DFT results

Ba₂CaSnSeS₃ (Pm)
functional: DFT-PBEsol
atomic volume: 28.1 Å3/atom

Ir₃NiSi₂ (P4̄m2)
functional: r2SCAN+rVV10
atomic volume: 14.2 Å3/atom

TaAs₂ (tantalum diarsenide) (P4/nmm)
functional: DFT-r2SCAN
atomic volume: 17.7 Å3/atom

paraelectric barium aluminate, uniaxially strained by -1.5% along [11̄00]
functional: DFT-HSE06
atomic volume: 14.8 Å3/atom
experimental value: unstrained BaAl2O4 (P6322): volume 14.88 Å³/atom (diffraction)

Mn₄C₅ (I4/m)
functional: DFT-HSE06
atomic volume: 9.5 Å3/atom

NaAgGa₂S₄ (I4̄)
functional: r2SCAN+rVV10
atomic volume: 21.9 Å3/atom

CdGa₂Se₂Te₂ (C2)
functional: DFT-PBEsol
atomic volume: 28.4 Å3/atom

CoNiCu (I4mm)
functional: EAM (force field)
atomic volume: 11.3 Å3/atom